Ba2MgS2Br2 (space group I4/mmm) | r2SCAN meta-GGA | volume 29.4 Å³/atom
MgSnBi2 (space group I-42d), at 1.5 GPa | r2SCAN meta-GGA | volume 36.2 Å³/atom
tetragonal AlIn2P2As (space group #139) | DFT (PBEsol) | volume 19.6 Å³/atom
orthorhombic V4O9 (space group #62), +1.5% axial strain in the [010] direction | DFT (PBEsol) | volume 11.2 Å³/atom; vs expt.: unstrained V4O9 (Pnma): volume = 11.76 Å³/atom (diffraction)
hexagonal ordered Si0.5Sn0.5 (space group #186) | r2SCAN0 | volume 26.5 Å³/atom
tetragonal Ru3WNbTa (space group #99) | TM | volume 15.5 Å³/atom
ludlamite H8Fe3P2O12 | r2SCAN meta-GGA | volume 8.9 Å³/atom; vs expt.: volume = 8.92 Å³/atom (4 K, diffraction)
ScNi2 (space group Fd-3m), at 5 GPa | PET-MAD-S 1.6 (machine-learned potential) | volume 13.0 Å³/atom; vs expt.: ScNi2 (Fd-3m) at ambient pressure: volume = 13.84 Å³/atom (diffraction)
monoclinic ordered In0.5Ga1.5O3 (space group #8) | r2SCAN meta-GGA | volume 11.7 Å³/atom
rhombohedral AlScYLaO6 (space group #146), (0001) biaxial strain, ε = -0.8% | MACE-MPA-0+D3(BJ) (machine-learned potential) | volume 11.6 Å³/atom
monoclinic CdAg2SiS3Te (space group #7) | HSE06 hybrid DFT | volume 25.1 Å³/atom
trigonal FeBaSbO6 (space group #149) | DFT (PBEsol) | volume 14.5 Å³/atom
monoclinic ZrGeSi2O8 (space group #6) | MACE-MPA-0 (machine-learned potential) | volume 9.7 Å³/atom
Ag2AsPO6 (space group C2/m) | r2SCAN meta-GGA | volume 12.0 Å³/atom
trigonal Zn4Hg2SeTe5 (space group #156) | WC | volume 29.0 Å³/atom
orthorhombic Au2Cu2Ni5 (space group #71), (001) biaxial strain, ε = -2% | DFT (PBEsol) | volume 11.9 Å³/atom